{"formula": "RbBe₂BO₃F₂", "sg": "R32, no. 155", "case": "on the lattice of KBe2BO3F2", "xc": "PBEsol", "calculated band gap [eV]": 6.37, "expt.": "unstrained RbBe2BO3F2 (R32): optical gap = 7.75 eV (UV absorption edge)"}
{"formula": "CuGaW₂O₈", "sg": "C2/c, no. 15", "case": "-2% biaxial strain in the (100) plane", "xc": "PBE0", "calculated band gap [eV]": 2.44}
{"formula": "Mg₄TiSiO₈", "sg": "F4̄3m, no. 216", "xc": "PBE", "calculated band gap [eV]": 4.70}
{"formula": "perovskite cesium cadmium fluoride", "xc": "LDA", "calculated band gap [eV]": 3.12}
{"formula": "WSSe", "case": "2D sheet, +1.6% biaxial strain in its plane", "xc": "PBEsol", "calculated band gap [eV]": 1.57}
{"formula": "Rb₄PtPdC₄", "sg": "P3̄m1, no. 164", "xc": "r²SCAN+rVV10", "calculated band gap [eV]": 1.41}
{"formula": "MgZnGeO4", "sg": "I212121", "case": "+1.2% uniaxial strain along [010]", "xc": "PBE", "calculated band gap [eV]": 2.53}
{"formula": "Sr₂AlSbO₆", "sg": "Fm3̄m, no. 225", "xc": "HSE06@PBE", "calculated band gap [eV]": 3.64}
{"formula": "YTaO4", "sg": "P-4m2", "case": "at 2.5 GPa", "xc": "PBEsol", "calculated band gap [eV]": 2.39, "expt.": "YTaO4 (phase not stated): optical gap = 5.1 eV (undoped, absorption and luminescence spectra)"}
{"formula": "PbSiC2", "sg": "P3m1", "case": "on the lattice of SnSiC2", "xc": "HSE06@PBE", "calculated band gap [eV]": 1.67}
{"formula": "Ta2O5", "sg": "Pmm2", "xc": "mBJ", "calculated band gap [eV]": 3.43, "expt.": "Ta2O5 (Amm2): band gap = 4.0 eV (powder, diffuse reflectance)"}
{"formula": "ordered Ge₀.₅Si₀.₅O₂", "sg": "Cmmm, no. 65", "case": "+1.6% uniaxial strain along [100]", "xc": "HSE06@PBE", "calculated band gap [eV]": 4.95}
{"formula": "Pb₂CdF₆", "sg": "I4/mmm, no. 139", "xc": "HSE06@PBE", "calculated band gap [eV]": 5.22}
{"formula": "lanthanum yttrium oxide (LaYO₃)", "sg": "P3m1, no. 156", "xc": "LDA", "calculated band gap [eV]": 3.97}
{"formula": "niobium mononitride (NbN)", "sg": "I4₁md, no. 109", "xc": "WC", "calculated band gap [eV]": 0.29, "expt.": "NbN (Fm-3m): band gap = 0 eV (a metal, no gap)"}
{"formula": "IrPd₂Au₃", "sg": "C2/m, no. 12", "case": "-2.4% biaxial strain in the (100) plane, other dimensions held", "xc": "PBEsol", "calculated band gap [eV]": 0.00}